Q: What does DFT-LDA give for L12 Ni3Fe (Pm-3m, No. 221)?
A: The net magnetic moment μ is 1.16 μB/atom.
Experiment gives Ni3Fe (Pm-3m) a saturation moment per atom of 1.2 μB (Cu3Au type, 0 K, ordered state).

Q: What does GGA-PBE give for a neutral P vacancy in Si3P4 (I-43d) (28-atom cell) (remark: doubtful: the average over energy may be far from the value at the Fermi level itself, and can even change the other way)?
A: The density of states within about 0.4 eV of the Fermi energy is 0.303 states/eV per atom.

Task: estimate the GGA-PBEsol result for a neutral indium vacancy (V_In) (site 1 of 6) in In6PAs5 (P3m1, No. 156) (supercell size: 36 atoms, reference: pure elements).
Answer: defect formation energy 3.87 eV

Task: estimate the r²SCAN+D3(BJ) result for a neutral tantalum self-interstitial (Ta_i) in WTaS3Se (P3m1, No. 156) (supercell size: 24 atoms, reference: pure elements).
Answer: defect formation energy -0.79 eV

Q: What does GGA-PBE give for α-moly disilicide (110) (I4/mmm, No. 139) (11.4 Å thick film)?
A: The density of states within about 0.2 eV of the Fermi energy is 0.387 states/eV per atom.

Q: What does r²SCAN give for Hf substituting for Nb in NbPt2Si3 (Pmc21) (1 in 4)?
A: The substitutional energy is 0.28 eV.

Task: estimate the LDA+U result for tetragonal WO3 (P4/ncc).
Answer: calculated widest gap in the density of states around EF 0.789 eV and calculated energy separation between the highest filled and lowest empty states 0.789 eV
When WO3 (phase not stated) is measured, the band gap is 2.7 eV (indirect, approximate).

Task: estimate the PET-OMat-S (machine-learned potential) result for Sn2GeSb6S3Te9 (Cm, No. 8) (remark: doubtful: it includes the strain energy of another functional's geometry).
Answer: formation energy referenced to the R3m phases of GeSb2STe3 and SnSb2STe3 -0.533 meV per atom

Task: estimate the PBE+D3(BJ) result for Sb4Se3SI4 (Pm).
Answer: V/N 30.3 Å3/atom

Task: estimate the vdW-DF result for a substitutional niobium dopant (Nb_Cu) in copper (1 of 27 replaced) (remark: doubtful: it includes the strain energy of another functional's geometry).
Answer: substitutional energy 1.39 eV

Q: What does r²SCAN+D3(BJ) give for a two-dimensional (2D) nanosheet of Janus SnSSe (P3m1, No. 156) (3-layer)?
A: The calculated energy band gap is 0.93 eV.
Experimentally, SnSSe (alloy, P-3m1) has a band gap of 1.59 eV (nanostructure, diffuse reflectance).

Task: estimate the DFT-LDA result for a neutral Al-on-In antisite in In2AlAs3 (I-4m2) (30-atom cell).
Answer: calculated energy separation between the highest filled and lowest empty states 0.000 eV

Q: What does GGA-PBEsol give for a neutral aluminum vacancy (V_Al) (site 1 of 2) in indium aluminum nitride (InAl2N3) (Cmc21, No. 36) (supercell size: 24 atoms, reference: pure elements) (remark: doubtful: it relaxed to a cell whose proportions differ from the given one's by over 8%)?
A: The defect formation energy is 9.06 eV.

Task: estimate the MACE-MPA-0 (machine-learned potential) result for neutral antisite nickel on the silicon sublattice (Ni_Si) (4-fold site) in cobalt nickel silicide (CoNiSi4) (R-3m, No. 166) (supercell size: 24 atoms, reference: pure elements).
Answer: defect formation energy 0.10 eV

Task: estimate the GGA-PBEsol result for W substituting for Ti (site 4 of 4) in Ti4Nb2C3N3 (Pm) (12.5% W).
Answer: a 5.283 angstrom, b-axis lattice constant 3.047 angstrom, c-axis length 7.488 angstrom, mean dopant–neighbour distance over the 6 closest atoms 2.150 angstrom and ΔV_atom/V_atom 0.276 %

Task: estimate the DFT-LDA result for a neutral oxygen vacancy (V_O) (site 2 of 6) in lanthanum yttrium oxide (La3YO6) (P3m1, No. 156) (supercell size: 30 atoms, reference: pure elements) (remark: doubtful: it includes the strain energy of another functional's geometry).
Answer: defect formation energy 6.59 eV

Q: What does GGA-PBEsol give for a neutral aluminum vacancy (V_Al) in ordered Ga0.5Al0.5N (P3m1, No. 156) (36-site supercell) (remark: doubtful)?
A: The total magnetization of the cell is 2.998 μ_B.

Q: What does DFT-LDA give for the (11-20) surface of GaAlP2 (P3m1) (9.6 Å film)?
A: The γ_surf is 0.96 J/m^2.

Task: estimate the r²SCAN result for Au2InGa2 (P63/mmc).
Answer: a 4.243 angstrom and c-axis length 12.97 angstrom
Experimentally, it has a = 4.21, c = 12.986 Å (single crystal, 293 K, single-crystal X-ray diffraction).

Q: What does GGA-PBE give for a (111) surface slab of cobalt metal (~14 Å thick, outermost Co replaced by Pt)?
A: The density of states within about 0.2 eV of the Fermi energy is 1.059 states/eV per atom, the spin polarisation in the vicinity of the Fermi level is -69.51 % and the maximum site-projected spin moment is 1.804 μ_B.

Q: What does optB88-vdW give for ordered Hf0.5Ti0.5Si2 (110) (F222, No. 22) (8.4 Å thick film)?
A: The work function Φ is 3.97 eV.

Q: What does r²SCAN give for selenium-site phosphorus (P_Se) (site 1 of 3) in HfSSe (P3m1, No. 156) (1 of 12 replaced) (remark: doubtful)?
A: The total magnetization of the cell is 0.333 μ_B and the maximum site-projected spin moment is 0.053 μ_B.

Q: What does GGA-PBEsol give for the (010) surface of Ba2LaNbO6 (C2/m) (9.1 Å film)?
A: The electron affinity is 2.89 eV.

Q: What does r²SCAN give for NaCl-type lithium hydride?
A: The D_calc is 0.832 g cm⁻³.
In the lab, it shows a density of 0.775 g/cm³ (298 K, X-ray lattice constant).

Q: What does PBEsol0 give for a neutral Rb vacancy in CsRbI2 (R-3m) (28-atom cell)?
A: The calculated widest gap in the density of states around EF is 4.595 eV, the calculated energy separation between the highest filled and lowest empty states is 0.871 eV and the maximum site-projected spin moment is 0.085 μ_B.

Task: estimate the PET-OMat-S (machine-learned potential) result for the Ni-Cu compound Ni3Cu (C2/m, No. 12).
Answer: V/N 11.0 Å3/atom

Task: estimate the MACE-MPA-0 (machine-learned potential) result for LaY3Ta2Nb2O16 (C2, No. 5).
Answer: bulk modulus B 134 GPa

Task: estimate the GGA-PBEsol result for a neutral antimony vacancy (V_Sb) in ordered Li3Sb0.5As0.5 (R-3m, No. 166) (32-site supercell) (remark: doubtful: the moment doesn't fit the electron count, so bands are partly filled on this k-mesh).
Answer: total magnetization of the cell 0.778 μ_B and maximum site-projected spin moment 0.015 μ_B

Task: estimate the LAK result for a neutral platinum vacancy (V_Pt) (4-fold site) in Sc-Ta-Pt-Ga compound ScTaPt2Ga2 (Pmc21, No. 26) (24-site supercell).
Answer: density of states within about 0.4 eV of the Fermi energy 0.504 states/eV per atom

Q: What does GGA-PBEsol give for α-Sr2CrO4 (001) (I4/mmm, No. 139) (6.3 Å thick film)?
A: The mean nearest-neighbor separation is 2.104 angstrom, the slab thickness between the outermost nuclei is 3.901 angstrom and the smallest interatomic separation is 1.876 angstrom.

Q: What does vdW-DF-C09 give for vanadium tin oxide (VSnO4) (Cmmm, No. 65)?
A: The density of states within about 0.2 eV of the Fermi energy is 0.315 states/eV per atom, the spin polarisation in the vicinity of the Fermi level is 99.97 % and the maximum site-projected spin moment is 0.989 μ_B.

Task: estimate the HSEsol result for Cd substituting for Ga (site 3 of 6) in a sheet of Ga6SeS5 (1 in 18) (remark: doubtful).
Answer: ionization energy 6.56 eV